Q: What does PET-OMat-S (machine-learned potential) give for MgSnN2 in P-6m2?
A: The elastic stiffness c44 is 109.7 GPa.

Q: What does SevenNet-0 (machine-learned potential) give for trigonal MoRhNi₂ in P3m1?
A: The elastic stiffness c44 is 46.03 GPa, the Hill-averaged Poisson ratio is 0.409, the polycrystalline longitudinal elastic wave velocity v_l is 5.787 km/s, the aggregate shear-wave velocity V_S is 2.269 km/s and the θ_D from the mean sound velocity is 324.1 K.

Measurements on Mg3Sb2 (P-3m1) find a longitudinal speed of sound of 3.794 km/s (polycrystal, resonant ultrasound spectroscopy), a transverse speed of sound of 1.984 km/s (polycrystal, resonant ultrasound spectroscopy) and a Debye temperature of 241 K (single crystal, calorimetric, T^3 term of low-temperature heat capacity).
Q: What does PET-OMAD-S (machine-learned potential) give for trigonal Mg₃Sb₂ in P3̄m1?
A: The elastic stiffness c44 is 17.83 GPa, the Hill-averaged Poisson ratio is 0.314, the polycrystalline longitudinal elastic wave velocity v_l is 4.165 km/s, the aggregate shear-wave velocity V_S is 2.169 km/s and the θ_D from the mean sound velocity is 244.8 K.

Q: What does MACE-MPA-0 (machine-learned potential) give for tetragonal TiWRu₂ in P4/mmm?
A: The elastic stiffness c44 is 122.9 GPa, the Hill-averaged Poisson ratio is 0.309, the polycrystalline longitudinal elastic wave velocity v_l is 5.973 km/s, the aggregate shear-wave velocity V_S is 3.141 km/s and the θ_D from the mean sound velocity is 428.7 K.